Calculations on TaMo [Pm-3m] with PBEsol yield a N(E) within ~0.2 eV of E_F of 0.580 states/eV per atom, a mean Fermi velocity ⟨v_F⟩ of 8.100 10⁵ m/s, a polarization-averaged intraband plasma energy of 8.197 eV and an orientationally averaged ρλ figure of merit of 6.639 10⁻¹⁶ Ω m². With PBEsol, we obtain for Al3N2P [P3m1] (on the lattice of Ga3N2P) a N(E) within ~0.2 eV of E_F of 0.103 states/eV per atom, an orientationally averaged ρλ figure of merit of 54.64 10⁻¹⁶ Ω m² and a resistivity–mean free path product in the basal plane of 45.96 10⁻¹⁶ Ω m². Calculations on 1T-LiTiS2 with MACE-MPA-0 (machine-learned potential) yield a cell volume per atom of 16.0 Å^3/atom. When LiTiS2 (P-3m1) is measured, the volume is 16.03 Å³/atom (diffraction). Calculations on the ruthenium zirconium nitride RuZr3N4 [#139] with PBE yield a N(E) within ~0.2 eV of E_F of 0.401 states/eV per atom.